DFT results

Within PET-OMat-S (machine-learned potential), tetragonal GaAlCu2Se4 in I-4 (remark: without LO-TO splitting) is found to have a highest zone-center phonon frequency of 333 cm-1. Within rev-vdW-DF2+U, monoclinic aluminum vanadate in P2/c (remark: doubtful) is found to have a hole mass (harmonic mean over directions) of 1.062 m_e. triclinic GaScZnSe2STe in P1 was studied in HISS (remark: doubtful: it includes the strain energy of another functional's geometry), where its energy of mixing from ZnScGaSe3Te and ZnScGaS3Te in the P1 structure equals 3.591 meV/atom. Within HSE06 hybrid DFT, In5AlP4As2 in P3m1 (on the lattice of In5AlP4Sb2) is found to have a calculated smallest direct gap of 0.642 eV. Within PET-OMat-S (machine-learned potential), WCr2 in Fmmm is found to have a volume of 13.2 Å³/atom. rhombohedral tantalum disulfide in R-3m was studied in DFT-LDA, where its density of states within about 0.2 eV of the Fermi level equals 0.476 states/eV per atom and its mean Fermi velocity equals 5.453 10⁵ m/s. Within DFT (PBEsol), hexagonal Ti2GeN in P6_3/mmc is found to have a formation energy of -1.36 eV/atom. monoclinic Ir2Ru4WTa in C2/m was studied in HSE06 hybrid DFT, where its density of states within about 0.2 eV of the Fermi level equals 0.621 states/eV per atom. tetragonal BiVTi2 in P4/mmm was studied in PET-OMat-S (machine-learned potential), where its bulk modulus equals 107 GPa. Hg2SSe in Pmn21 was studied in r2SCAN meta-GGA, where its formation energy equals -0.24 eV/atom. Within HSE06 hybrid DFT, ScAl5N6 in P31m is found to have a mean electron effective mass of 0.90 m_e. Within DFT (PBEsol), Ti6Sn2O in Fm-3m is found to have a formation energy of -0.89 eV/atom. Within DFT-LDA, HfZr2RuN4 in P-6m2 (on the lattice of HfZr2TiN4) is found to have a density of states within about 0.2 eV of the Fermi level of 0.529 states/eV per atom. Within r2SCAN meta-GGA, triclinic GaPSSe3 in P1 (+1% biaxial strain in the (001) plane) is found to have a lattice constant a of 5.825 Å, a lattice constant b of 5.920 Å, a lattice constant c of 6.102 Å, a density of 3.923 g/cm³, a mean distance to the nearest neighbour of 2.181 Å and a shortest distance from Se to its first shell of neighbours of 2.216 Å. Within DFT (PBEsol), tetragonal AlZn2CuTe4 in I-42m is found to have a bulk modulus of 54 GPa. Within MACE-MPA-0 (machine-learned potential), hexagonal Ru3Ta in P6_3/mmc is found to have a formation energy of -0.20 eV/atom. Within HSE06 hybrid DFT, BaCaMo4O8 in Amm2 is found to have a volume of 11.7 Å³/atom. In the lab, LaGaO3 (R-3c) at ambient pressure shows a = 5.543, c = 13.433 Å (diffraction). In the lab, LaGaO3 (perovskite, Pnma) at ambient pressure shows a density of 7.208 g/cm³ (from unit-cell volume). rhombohedral LaGaO3 in R-3c (at 5 GPa) was studied in r2SCAN meta-GGA, where its lattice constant a equals 5.495 Å, its lattice constant c equals 13.24 Å, its density equals 7.387 g/cm³, its mean distance to the nearest neighbour equals 2.051 Å, its shortest distance from O to its first shell of neighbours equals 1.961 Å and its longest distance from O to its first shell of neighbours equals 1.961 Å. Within HSE06 hybrid DFT, tetragonal Ag2Mg2Ba in I4/mmm is found to have a formation energy of -0.21 eV/atom. tetragonal LiCaSb in I4/mmm was studied in OFR2, where its formation energy equals -0.86 eV/atom. trigonal Si2CGe in P3m1 was studied in DFT-LDA, where its volume equals 14.6 Å³/atom. trigonal Zr3SnSTe7 in P3m1 (-3.6% biaxial strain in the (0001) plane, other dimensions held) was studied in optB88-vdW, where its calculated band gap equals 0.00 eV. InGa6P7 in R3m (+2% biaxial strain in the (0001) plane) was studied in HSE06 hybrid DFT, where its lowest optical phonon at the zone centre (negative if imaginary) equals 42.89 cm⁻¹. Within SevenNet-l3i5 (machine-learned potential), trigonal CaBa2Te3 in P-3m1 is found to have a lowest optical phonon at the zone centre (negative if imaginary) of 46.13 cm⁻¹.